Simulation summary

[PBEsol] Ga4N3F3 in Cm: energy of formation = -1.15 eV per atom
[r2SCAN] Ba2Cu3Se2Te2 in I4/mmm, constrained to the Ba2Ag3Se2Te2 lattice: density of states within about 0.2 eV of the Fermi level = 0.363 states/eV per atom
[HSE06] B8 magnesium telluride, +3% biaxial strain parallel to (0001): volume = 27.2 Å³ per atom [expt.: unstrained MgTe (P63mc): volume = 32.42 Å³/atom (diffraction)]
[HSE06] Mg2AsBiO6 in R3, constrained to the Mg2ScBiO6 lattice: calculated smallest direct gap = 3.923 eV, hole mass (harmonic mean over directions) = 2.191 m_e
[MS-B86bl] Ir4Sb4TeS3 in R3, constrained to the Ir4Bi4TeS3 lattice: mean electron mass = 0.56 electron masses
[HSE06+D3(BJ)] C5H5N3O in P-1, at 8 GPa (remark: without LO-TO splitting): top optical phonon = 3610 cm⁻¹
[r2SCAN] Zr2TaMn3 in P4/mmm, +1.6% uniaxial strain along [001], other dimensions held (remark: doubtful): spin polarisation near the Fermi level = -35.71 %
[r2SCAN] Ta6V2Pd in Immm, [010] axis strained uniaxially by +0.5%: longest distance from Ta to its first shell of neighbours = 3.289 Å, mean transverse strain = -0.161 %
[PBEsol+DMFT] FePt3Mg2 in P4/mmm: largest lasting moment of a d shell in the paramagnet = 2.829 μB, largest instantaneous moment of a d shell = 2.943 μB
[PET-OMAD-S (machine-learned potential)] Cs2Cd2PBi in P4mm: elastic constant C44 = 10.79 GPa, Poisson's ratio (Hill average) = 0.226, longitudinal speed of sound in a polycrystal = 2.380 km/s, transverse speed of sound in a polycrystal = 1.417 km/s, elastic Debye temperature = 146.2 K
[HLE17] Ta3Cr2 in I4/mmm, constrained to the V3Cr2 lattice: density of states within about 0.2 eV of the Fermi level = 0.689 states/eV per atom
[EAM (force field)] Pt3PdNi4 in Pmm2 (remark: without LO-TO splitting): top optical phonon = 263 cm⁻¹
[HSE06] Li2AuBi in Cmcm: density of states within about 0.2 eV of the Fermi level = 0.084 states/eV per atom
[HSE03] MnZnGa4O8 in F-43m: largest spin moment on one atom = 4.523 μB
[PBEsol] Au2InBi2 in P63/mmc, at 6 GPa: density of states within about 0.2 eV of the Fermi level = 0.324 states/eV per atom
[LDA] Hf2NbSb in Ama2, on the lattice of Ti2NbSb: density of states within about 0.2 eV of the Fermi level = 1.086 states/eV per atom
[HSE06] YIrH6 in R-3m (remark: doubtful: it includes the strain energy of another functional's geometry): energy of formation = -0.55 eV per atom
[r2SCAN] ZrNbMn2Ge2 in P4mm: net moment = 0.79 μB per atom
[EAM (force field)] FePt3Pd8 in P2/m: lowest optical phonon at the zone centre (negative if imaginary) = 58.45 cm⁻¹
[B3LYP] Ga2TaBiO8 in Cmmm, at p = 6 GPa: calculated band gap = 2.20 eV
[PBEsol] MoPd3 in P63/mmc: density = 11.82 g/cm³, mean distance to the nearest neighbour = 2.682 Å, lattice constant a = 5.446 Å, lattice constant c = 4.540 Å, mean distance from the Pd site to its 12 nearest neighbours = 2.745 Å
[r2SCAN+D3(BJ)] Hf2V2SSe7 in P3m1: net moment = 0.17 μB per atom
[WC] PdGaBr6 in P-1: density of states within about 0.2 eV of the Fermi level = 0.622 states/eV per atom
[PBEsol] Ag4AlSnSb2 in P-4m2: density of states within about 0.2 eV of the Fermi level = 0.331 states/eV per atom